{"formula": "orthorhombic CsGeCl3", "sg": "No. 36", "xc": "HSE06", "calculated E_gap [eV]": 2.36}
{"formula": "La8BiS7", "sg": "Fm-3m", "xc": "r²SCAN", "calculated E_gap [eV]": 0.00}
{"formula": "MgInAlO4", "sg": "P2/m", "xc": "HSE06", "calculated E_gap [eV]": 4.37}
{"formula": "monoclinic Be2B3C2N7", "sg": "No. 8", "xc": "HSE06", "calculated E_gap [eV]": 3.84}
{"formula": "hexagonal ZrN", "sg": "No. 194", "experimental value": "ZrN (Fm-3m): band gap = 0 eV (a metal, no gap)", "xc": "HSE06", "calculated E_gap [eV]": 0.00}
{"formula": "cubic GaN", "sg": "No. 211", "experimental value": "GaN (P63mc): band gap = 3.45 eV (298 K, direct)", "xc": "r²SCAN", "calculated E_gap [eV]": 1.71}
{"formula": "cubic PbF2", "experimental value": "band gap = 5.0 eV (CaF2 type, approximate)", "xc": "HSE06", "calculated E_gap [eV]": 5.71}
{"formula": "HgCdAsI", "sg": "Pna21", "xc": "HSE06", "calculated E_gap [eV]": 2.32}
{"formula": "tetragonal KTlRe2O8", "sg": "No. 82", "xc": "HSE06", "calculated E_gap [eV]": 4.39}
{"formula": "TiNBr", "sg": "P4/nmm", "xc": "r2SCAN+rVV10", "calculated E_gap [eV]": 0.89}
{"formula": "tetragonal LiMgAu2Sn2", "sg": "No. 115", "xc": "PBEsol", "calculated E_gap [eV]": 0.00}
{"formula": "cubic In8As7P", "sg": "No. 216", "xc": "HSE06", "calculated E_gap [eV]": 0.53}
{"formula": "hexagonal Ga2SnSe3", "sg": "No. 186", "xc": "HSE06", "calculated E_gap [eV]": 1.41}
{"formula": "Ga2SbAs", "sg": "Pmn21", "experimental value": "GaAs0.5Sb0.5 (alloy, F-43m): band gap = 0.81 eV", "xc": "G0W0 with spin-orbit coupling", "calculated E_gap [eV]": 0.43}
{"formula": "monoclinic Tl2CuCdScTe4", "sg": "No. 12", "xc": "HSE06", "calculated E_gap [eV]": 1.21}
{"formula": "tetragonal YTaRu4SnGe", "sg": "No. 123", "xc": "HSE06", "calculated E_gap [eV]": 0.38}
{"formula": "tetragonal Cs2LiVO4", "sg": "No. 82", "experimental value": "Cs2LiVO4 (Cmc21): optical gap = 3.7 eV (at an unstated temperature, by diffuse reflectance, on a polycrystalline sample)", "xc": "DD-RSH-CAM with spin-orbit coupling", "calculated E_gap [eV]": 7.67}
{"formula": "orthorhombic ZnSiAs2", "sg": "No. 26", "experimental value": "ZnSiAs2 (chalcopyrite, I-42d): band gap = 1.7 eV (300 K, direct)", "xc": "G0W0 with spin-orbit coupling", "calculated E_gap [eV]": 1.07}
{"formula": "orthorhombic CaPd3O6", "sg": "No. 65", "xc": "HSE06", "calculated E_gap [eV]": 1.24}
{"formula": "rhombohedral Al5BiSb4", "sg": "No. 160", "xc": "HSE06+D3", "calculated E_gap [eV]": 1.49}
{"formula": "InAs", "experimental value": "band gap = 0.42 eV (zinc blende)", "xc": "HSE06+D3", "calculated E_gap [eV]": 0.60}
{"formula": "triclinic Y16O21N2", "sg": "No. 1", "xc": "HSE06", "calculated E_gap [eV]": 3.16}
{"formula": "cubic BaPd3Hf4O12", "sg": "No. 204", "xc": "HSE06", "calculated E_gap [eV]": 2.85}
{"formula": "orthorhombic ZrTiO4", "sg": "No. 18", "experimental value": "ZrTiO4 (alloy, Pbcn): band gap = 3.65 eV (diffuse reflectance at room temperature)", "xc": "HSE06", "calculated E_gap [eV]": 4.39}
{"formula": "rhombohedral LuCuO2", "sg": "No. 166", "xc": "HSE06", "calculated E_gap [eV]": 3.91}
{"formula": "TaB", "sg": "Cmcm", "experimental value": "band gap = 0 eV (a metal, no gap)", "xc": "r²SCAN", "calculated E_gap [eV]": 0.00}
{"formula": "trigonal K4BC7SCl", "sg": "No. 156", "xc": "GW (G0W0@r2SCAN)", "calculated E_gap [eV]": 0.48}
{"formula": "monoclinic Dy2ZnTiO6", "sg": "No. 6", "xc": "HSE06", "remark": "4f levels left out", "calculated E_gap [eV]": 4.95}
{"formula": "BaGeAs2", "sg": "I-42d", "xc": "r²SCAN", "calculated E_gap [eV]": 0.36}
{"formula": "monoclinic Ga4Ge3SiO8N4", "sg": "No. 3", "xc": "HSE06", "calculated E_gap [eV]": 4.01}
{"formula": "tetragonal RhTaO4", "sg": "No. 109", "xc": "HSE06", "calculated E_gap [eV]": 2.74}
{"formula": "trigonal In3AsTe2", "sg": "No. 164", "xc": "r2SCAN+rVV10", "calculated E_gap [eV]": 0.00}